Q: What does r2SCAN give for CdAc2O4 [I4/mmm] (on the lattice of MgAc2O4)?
A: The mean density of states in a window of roughly ±0.2 eV centred on EF is 0.058 states/eV per atom.

Task: estimate the PBEsol result for cubic V-W compound VW [Fd-3m].
Answer: mean density of states in a window of roughly ±0.2 eV centred on EF 0.878 states/eV per atom and ⟨vF⟩ 5.230 10⁵ m/s

Task: estimate the revTPSS result for hexagonal hafnium zinc nitride (Hf2ZnN) [P6_3/mmc].
Answer: mean density of states in a window of roughly ±0.2 eV centred on EF 0.393 states/eV per atom

Q: What does SCAN+rVV10 give for tetragonal Ti-Ru-Al compound Ti5Ru4Al [P4/mmm]?
A: The mean density of states in a window of roughly ±0.2 eV centred on EF is 0.486 states/eV per atom.

Task: estimate the LDA result for trigonal Rh-Pt-Ni-Al compound RhPtNiAl3 [P3m1] (-4.5% (0001) biaxial strain).
Answer: mean density of states in a window of roughly ±0.2 eV centred on EF 0.497 states/eV per atom

Task: estimate the LDA result for tetragonal Mn-Co-Zn compound MnCoZn4 [P4/mmm] (-1% strain applied along the [100] axis).
Answer: mean density of states in a window of roughly ±0.2 eV centred on EF 0.591 states/eV per atom, spin polarization near the Fermi level -15.90 % and maximum atom-resolved spin moment 2.543 μ_B

Q: What does r²SCAN+SOC give for tetragonal strontium copper silicide (SrCuSi) [I4_1md]?
A: The mean density of states in a window of roughly ±0.2 eV centred on EF is 0.458 states/eV per atom.

Q: What does AM05 give for monoclinic bismuth iron oxide (BiFeO3) [Pm] (remark: not the ground state)?
A: The mean density of states in a window of roughly ±0.2 eV centred on EF is 0.250 states/eV per atom, the spin polarization near the Fermi level is -30.72 % and the maximum atom-resolved spin moment is 3.837 μ_B.
Experimentally, BiFeO3 (rhombohedrally distorted perovskite, R3c) has an ordered moment of 4.11 μB (single crystal, for Fe).

Q: What does LDA give for hexagonal zirconium nickel antimonide (ZrNi2Sb) [P6_3/mmc]?
A: The mean density of states in a window of roughly ±0.2 eV centred on EF is 0.718 states/eV per atom.

Task: estimate the PBEsol result for cubic Hf-Ni-Bi compound HfNiBi [F-43m] (+3% (110) biaxial strain).
Answer: mean density of states in a window of roughly ±0.2 eV centred on EF 0.607 states/eV per atom, ⟨vF⟩ 4.548 10⁵ m/s, E_strain 16.53 meV atom⁻¹ and average in-plane normal stress (+ tensile, − compressive) 4.300 GPa

Task: estimate the r2SCAN result for tetragonal Ta-Au compound TaAu [P4/nmm].
Answer: mean density of states in a window of roughly ±0.2 eV centred on EF 0.992 states/eV per atom, ⟨vF⟩ 3.009 10⁵ m/s, isotropically averaged Drude plasma energy 4.600 eV, Drude plasma frequency for light polarized in the basal plane 5.228 eV, ħω_p,c 2.970 eV and ρ × λ (directional average) 9.183 10⁻¹⁶ Ω m²

Q: What does LDA give for A15 Nb3Sb (at 8 gigapascals) (remark: doubtful)?
A: The mean density of states in a window of roughly ±0.2 eV centred on EF is 0.561 states/eV per atom.

Q: What does r²SCAN-L give for cubic Zr-Ru-Zn-In compound ZrRuZnIn [F-43m]?
A: The mean density of states in a window of roughly ±0.2 eV centred on EF is 0.850 states/eV per atom and the ⟨vF⟩ is 3.102 10⁵ m/s.

Task: estimate the WC result for tetragonal Fe-Pd compound Fe4Pd5 [I4/mmm].
Answer: mean density of states in a window of roughly ±0.2 eV centred on EF 1.032 states/eV per atom, spin polarization near the Fermi level -62.23 % and maximum atom-resolved spin moment 2.908 μ_B

Q: What does optB88-vdW give for orthorhombic Ag-In compound Ag2In [Cmcm]?
A: The mean density of states in a window of roughly ±0.2 eV centred on EF is 0.276 states/eV per atom.

Task: estimate the PBEsol+D3 result for tetragonal thallium gallium sulfide (TlGaS2) [I4/mcm].
Answer: mean density of states in a window of roughly ±0.2 eV centred on EF 0.132 states/eV per atom